DFT results

InGa$_{3}$TeSe$_{3}$ in P3m1 was studied in HSE06@PBE, where its computed widest band gap in the vicinity of the Fermi level equals 0.813 eV and its computed energy of the lowest unoccupied state relative to the highest occupied state equals 0.813 eV. SnGeSi$_{10}$ in Pm was studied in r2SCAN, where its E$_{f}$ equals 0.1 eV per atom. Within AM05, the (11-20) surface of Cd4S3Te in R-3m (9.7 Å film) is found to have a density of states within about 0.2 eV of the Fermi energy of 0.197 states/eV per atom. Cs$_{2}$CdCl$_{3}$F in I4mm was studied in LDA, where its effective mass of electrons equals 0.51 m₀. In$_{3}$Al$_{2}$P$_{5}$ in I$\bar{4}$m2 was studied in PET-OMAD-S (machine-learned potential), where its E$_{f}$ equals -0.3 eV per atom. Within PBE, a 2D slab of Ge$_{4}$SeS$_{3}$ (remark: doubtful: it includes the strain energy of another functional's geometry) is found to have an alloy formation energy referenced to the corresponding GeSe and GeS sheets of 3.528 meV atom⁻¹. Within PBEsol, Co-site B in B2 CoFe in Pm$\bar{3}$m (sublattice concentration 1/16) is found to have a lattice parameter a of 2.779 Å, a mean dopant-site bond length (CN = 8) of 2.284 Å and a change in average atomic volume of -2.139 %. A 2D slab of Sb$_{2}$STe$_{2}$ in C2/m (2 layers thick) was studied in PBE+D3(BJ), where its conduction band minimum below the vacuum level equals 4.5 eV. Within PBE+D3(BJ), Ge$_{2}$SnSiO$_{8}$ in P1 is found to have an effective mass of electrons of 0.57 m₀. FeMoPSb in Pm was studied in r2SCAN, where its density of states within about 0.4 eV of the Fermi energy equals 0.642 states/eV per atom, its spin polarization around the Fermi energy equals -10.63 % and its highest spin moment of any atom equals 1.931 Bohr magnetons. Within PBEsol, a (001)-oriented MnP-type NiSi surface (film 5.6 angstroms in thickness) is found to have a density of states within about 0.2 eV of the Fermi energy of 0.646 states/eV per atom. Within HSE06, Cl-site Br (next to 2 Li and 4 Na) in Na$_{4}$Li$_{2}$MnCl$_{8}$ in I4/mmm (sublattice concentration 1/16) is found to have a computed widest band gap in the vicinity of the Fermi level of 5.287 eV, a computed energy of the lowest unoccupied state relative to the highest occupied state of 5.287 eV, a total spin moment per cell of 10 Bohr magnetons and a highest spin moment of any atom of 4.506 Bohr magnetons. Within PBEsol, In$_{2}$NSb in R3m is found to have an E$_{f}$ of 0.3 eV per atom. Within LDA, a (100)-oriented face-centered tetragonal In surface (film 6.7 angstroms in thickness) (remark: doubtful: it includes the strain energy of another functional's geometry) is found to have a surface energy γ of 0.6 J m⁻². Measurements on In (I4/mmm) find a mean surface energy of 0.674 J/m² (high temperature, near melting point). a (11$\bar{2}$0)-oriented CdZnS$_{2}$ surface in P3m1 (film 8.0 angstroms in thickness) was studied in HSE06@PBE, where its VBM depth below vacuum equals 6.9 eV. Within MACE-MPA-0+D3(BJ) (machine-learned potential), a 2D slab of FeOCl-type TiNBr (1 layer thick) is found to have a cleavage energy E$_{cl}$ of 0.3 J m⁻². Zn substituting for Si in Zr2Si in I4/mcm (1 in 8) was studied in PET-OMat-S (machine-learned potential), where its ΔE$_{sub}$ equals 1.9 eV. Within PET-MAD-S 1.6 (machine-learned potential), the (100) surface of Cs2FI in P4/mbm (17.4 Å film) is found to have a surface energy γ of 0.1 J m⁻². Sn3SiGe3C in R3m was studied in PBE, where its longitudinal sound velocity v$_{l}$ (polycrystalline) equals 4.352 km s⁻¹, its aggregate shear-wave velocity V$_{S}$ equals 2.385 km s⁻¹ and its Debye temperature from elastic constants equals 274.8 K. Within PBEsol, neutral P on the Co site in CaCo$_{2}$P$_{2}$ in I4/mmm (pure-element reservoirs, 25-atom supercell) is found to have a defect formation enthalpy ΔH$_{f}$ of 2.8 eV. The (110) surface of Cr2In in I4/mmm (10.6 Å film) was studied in SevenNet-l3i5 (machine-learned potential), where its surface energy γ equals 1.6 J m⁻². Se-site Cl (site 1 of 2) in Mg$_{2}$SSe in R3m (sublattice concentration 1/8) was studied in optB86b-vdW (remark: doubtful: it includes the strain energy of another functional's geometry), where its ΔE$_{sub}$ equals 1.1 eV. Within PBEsol, fcc Co is found to have an aggregate shear-wave velocity V$_{S}$ of 3.577 km s⁻¹ and a Debye temperature from elastic constants of 543.6 K. Experimentally, Co (Fm-3m) has a Debye temperature of 410 K (cubic). Experimentally, Co (P63/mmc) has a transverse speed of sound of 3.04 km/s (polycrystal). NaBaSrO$_{6}$Cl in F$\bar{4}$3m was studied in PBEsol, where its lattice parameter a equals 7.894 Å. Al$_{4}$AsP$_{2}$Sb in Pmm2 was studied in PBEsol (remark: doubtful: it includes the strain energy of another functional's geometry), where its ΔH$_{mix}$ relative to Al$_{4}$As$_{3}$Sb (Pmm2) and Al$_{4}$P$_{3}$Sb (Pmm2) equals 8.691 meV atom⁻¹. CdMgZn$_{2}$O$_{4}$ in Amm2 was studied in PBE0 (remark: doubtful: it includes the strain energy of another functional's geometry), where its ΔH$_{mix}$ relative to CdZn$_{3}$O$_{4}$ (Amm2) and CdMg$_{3}$O$_{4}$ (Amm2) equals -2.752 meV atom⁻¹. In3GaAs2Sb2 in Pmm2 was studied in PBE+D3(BJ), where its volume equals 31 Å^3/atom. Within r2SCAN+rVV10, S-site Cl (site 3 of 3) in Mo$_{4}$S$_{3}$Te$_{5}$ in Cm (sublattice concentration 1/6) is found to have a computed widest band gap in the vicinity of the Fermi level of 0.251 eV and a computed energy of the lowest unoccupied state relative to the highest occupied state of 0.000 eV. Within PBE+D3(BJ), Cl substituting for S (site 2 of 3) in SnSSe in P3m1 (1 in 12) is found to have a lattice parameter a of 3.766 Å, a unit cell dimension c of 17.89 Å, a mean dopant-site bond length (CN = 3) of 2.786 Å and a change in average atomic volume of 0.708 %. Within LDA, the (010) surface of marcasite-type RuSb2 in Pnnm (10.0 Å film) (remark: doubtful: it includes the strain energy of another functional's geometry) is found to have a surface energy γ of 1.5 J m⁻². Within PBE, a (11-20) film of LuScSbBi (about 9 Å thick, with P for the outermost Bi) is found to have a computed bandgap of 0.2 eV. Within MACE-MPA-0+D3(BJ) (machine-learned potential), a (11$\bar{2}$0)-oriented GaAl$_{4}$Sb$_{5}$ surface in R3m (film 8.7 angstroms in thickness) is found to have a surface energy γ of 0.7 J m⁻².